DFT results

Q: What does HISS give for Ta3Hg (space group Pm-3n)?
A: The cell volume per atom is 18.3 Å³/atom.

Q: What does rev-vdW-DF2 give for Hf4PtPd (space group P4/mmm)?
A: The cell volume per atom is 19.2 Å³/atom.

Q: What does r²SCAN+rVV10 give for La2Co2AlSi (space group P4mm)?
A: The cell volume per atom is 20.3 Å³/atom.

Q: What does SCAN give for InGaAlBP4 (space group I-4)?
A: The cell volume per atom is 18.9 Å³/atom.

Task: estimate the vdW-DF2 result for Sb4AlN5 (space group I-4m2).
Answer: cell volume per atom 18.2 Å³/atom

Task: estimate the PET-OMAD-S (machine-learned potential) result for RbCsSc2Se4 (space group P-6m2).
Answer: cell volume per atom 27.3 Å³/atom

Q: What does LDA give for SnGe5C2 (space group Cmm2)?
A: The cell volume per atom is 17.2 Å³/atom.

Q: What does MACE-MPA-0 (machine-learned potential) give for Nb8AsP7 (space group Cmm2) (-0.8% (010) biaxial strain)?
A: The cell volume per atom is 15.6 Å³/atom.

Q: What does PET-MAD-S 1.6 (machine-learned potential) give for dimolybdenum carbide (space group P-3m1)?
A: The cell volume per atom is 12.6 Å³/atom.

Q: What does HSE06 give for MnFe2Al3 (space group Cmmm)?
A: The cell volume per atom is 13.9 Å³/atom.

Task: estimate the rVV10 result for NbMoS3Se (space group P3m1).
Answer: cell volume per atom 20.0 Å³/atom

Q: What does HSE06 give for TiNb5 (space group Cmmm) (external pressure of 7.5 GPa)?
A: The cell volume per atom is 17.0 Å³/atom.

Q: What does r2SCAN give for zirconium germanate (space group Cmmm) ([100] axis strained uniaxially by -0.75%)?
A: The cell volume per atom is 11.1 Å³/atom.
Experimentally, unstrained ZrGeO4 (I41/a) has a volume of 10.41 Å³/atom (diffraction).

Q: What does HSE06 give for K2Cs2SSe (space group P4mm)?
A: The cell volume per atom is 40.6 Å³/atom.

Task: estimate the PBEsol result for CuAu-ordered AIS.
Answer: cell volume per atom 23.8 Å³/atom
In the lab, AgInS2 (R-3m) shows a volume of 19.76 Å³/atom (diffraction).

Q: What does HSE06 give for LiRhTe2 (space group R-3m)?
A: The cell volume per atom is 22.8 Å³/atom.

Q: What does PBEsol give for HfPdPtAu (space group F222)?
A: The cell volume per atom is 16.3 Å³/atom.

Task: estimate the r²SCAN+rVV10 result for ZrHfS3Te (space group P3m1).
Answer: cell volume per atom 24.9 Å³/atom

Task: estimate the PBEsol result for CdPb3S3Se (space group Pmmm).
Answer: cell volume per atom 24.9 Å³/atom

Task: estimate the r2SCAN result for In4As2NP (space group Cm) ([001] axis strained uniaxially by +3%).
Answer: cell volume per atom 24.4 Å³/atom

Q: What does LDA give for CaPbTe2 (space group Cmmm)?
A: The cell volume per atom is 31.3 Å³/atom.

Task: estimate the r²SCAN+D3(BJ) result for BiSb3STe5 (space group Pm) (+1.2% uniaxial strain along [001]).
Answer: cell volume per atom 32.3 Å³/atom

Task: estimate the HSE06 result for Si2ZrTiO8 (space group Imm2).
Answer: cell volume per atom 9.6 Å³/atom

Task: estimate the PBE0+SOC result for Hg2Zn3S2Te3 (space group R3m).
Answer: cell volume per atom 27.5 Å³/atom